{"compound": "hexagonal Ti3C2Ta", "space_group": "P63/mmc, no. 194", "method": "LAK", "remark": "doubtful: it includes the strain energy of another functional's geometry", "formation energy [eV atom⁻¹]": -0.6}
{"compound": "rhombohedral GaBPSb", "space_group": "R3m, no. 160", "method": "PBE+D2", "remark": "doubtful: it includes the strain energy of another functional's geometry", "formation energy [eV atom⁻¹]": 0.0}
{"compound": "orthorhombic TaNb3As2Bi2", "space_group": "Pmm2, no. 25", "method": "rSCAN", "remark": "doubtful: it includes the strain energy of another functional's geometry", "formation energy [eV atom⁻¹]": -0.2}
{"compound": "B2 ScAl", "space_group": "Pm-3m", "method": "rev-vdW-DF2", "formation energy [eV atom⁻¹]": -0.5}
{"compound": "rhombohedral InCuAsCl", "space_group": "R3m, no. 160", "method": "r2SCAN+D3(BJ)", "remark": "doubtful: it includes the strain energy of another functional's geometry", "formation energy [eV atom⁻¹]": -0.2}
{"compound": "tetragonal GaInN2", "space_group": "I-42d, no. 122", "method": "GGA-PBEsol", "remark": "doubtful: it includes the strain energy of another functional's geometry", "formation energy [eV atom⁻¹]": -0.4}
{"compound": "Ti3NbSi2Ge2", "space_group": "Pmmm", "method": "GGA-PBEsol", "formation energy [eV atom⁻¹]": -0.5}
{"compound": "tetragonal Ru5PdGeSi5", "space_group": "P4mm, no. 99", "method": "WC", "remark": "doubtful: it includes the strain energy of another functional's geometry", "formation energy [eV atom⁻¹]": -0.4}
{"compound": "Fe2Co2PtNi", "space_group": "P4/mmm", "method": "GGA-PBE", "formation energy [eV atom⁻¹]": 0.0}
{"compound": "monoclinic Al2YBN4", "space_group": "Pm, no. 6", "method": "PET-OMat-S (machine-learned potential)", "formation energy [eV atom⁻¹]": -1.2}
{"compound": "RuAsP", "space_group": "Pmn21", "method": "PET-OMat-S (machine-learned potential)", "formation energy [eV atom⁻¹]": -0.5}
{"compound": "monoclinic V4SnO12", "space_group": "C2, no. 5", "method": "PBE+U", "formation energy [eV atom⁻¹]": -2.2}
{"compound": "trigonal ReSTe", "space_group": "P3m1, no. 156", "method": "PBE+D3(BJ)", "formation energy [eV atom⁻¹]": -0.1}
{"compound": "monoclinic ZrHf2GeO8", "space_group": "Cm, no. 8", "method": "GGA-PBEsol", "formation energy [eV atom⁻¹]": -3.1}
{"compound": "rhombohedral BiCo3InS2", "space_group": "R-3m, no. 166", "method": "GGA-PBEsol", "formation energy [eV atom⁻¹]": -0.3}
{"compound": "cubic Pt3Al", "space_group": "Pm-3m, no. 221", "method": "MACE-MPA-0 (machine-learned potential)", "formation energy [eV atom⁻¹]": -0.7, "experimental value": "Pt3Al (P4/mbm): formation enthalpy -280 kJ/mol (quoted from the de Boer 1988 and Pretorius 1991 compilations)"}